DFT results

- In$_{2}$GeSiO$_{7}$ [Cm], ε$_{biax}$ = +2.4% in the (010) plane, all other strains zero: PBE0@PBE calculated energy gap 4.29 eV
- Rb2SrSnBr6 [P21/c]: r2SCANh calculated E$_{g}$^dir 2.475 eV
- GeTiO3 [P4mm]: GW (G0W0 from PBE) calculated energy gap 3.04 eV
- Sr2HfSnO6 [I4/m]: rSCAN calculated energy gap 4.93 eV
- ordered CuIn$_{0.5}$Al$_{0.5}$O$_{2}$ [C2/m], biaxially strained by -1% in the (010) plane: GGA-PBEsol (remark: doubtful) harmonic average of the effective mass of holes over crystal directions 2.946 mₑ
- Ni$_{2}$AlGe [Fm$\bar{3}$m]: PET-OMat-S (machine-learned potential) mean atomic volume 12.2 A^3/atom
- K$_{2}$HgTiTe$_{4}$ [I$\bar{4}$2m], biaxially strained by -3% in the (001) plane: MACE-MPA-0+D3(BJ) (machine-learned potential) (remark: without LO-TO splitting) ω$_{max}$(Γ) 254 1/cm
- Ag$_{2}$PbP$_{2}$O$_{7}$ [P$\bar{1}$], under uniaxial strain of -2% in the [100] direction: GGA-PBEsol mean atomic volume 13.6 A^3/atom; vs experiment: unstrained Ag2PbP2O7 (P-1): volume = 14.17 Å³/atom (diffraction)
- Cu$_{2}$TeS$_{4}$, two-dimensional (2D) nanosheet: HSEsol (remark: doubtful: the step to a band edge, which was taken from another method's bands, may not hold here) calculated energy gap 1.32 eV
- MgNb$_{2}$Se$_{6}$ [P4$_{2}$/mnm]: GGA-PBE formation energy -0.65 eV/atom
- B2 NiAl [Pm$\bar{3}$m]: GGA-PBE bulk modulus K 161 GPa; vs experiment: bulk modulus = 166 GPa
- Al$_{3}$P$_{2}$As [Imm2]: GGA-PBEsol low-frequency dielectric constant 10.9
- ordered Hf$_{0.25}$Zr$_{0.75}$N [Cmmm], strained +2.25% in shear between [100] and [001]: MS2 DOS near E$_{F}$ (about ±0.2 eV) 0.331 states/eV per atom
- KEuNi$_{2}$As$_{2}$ [P$\bar{3}$m1]: GGA-PBEsol maximum spin magnetic moment on a single atom 6.371 μ_B
- ordered Mg$_{0.375}$Cd$_{0.5}$Hg$_{0.125}$Se [Pm], biaxially strained by -1% in the (010) plane: revPBE+D3 electron effective mass m* 0.12 mₑ
- AgSbS$_{2}$ [R3m]: r²SCAN mean atomic volume 25.7 A^3/atom; vs experiment: AgSbS2 (C2/c): volume = 23.17 Å³/atom (diffraction)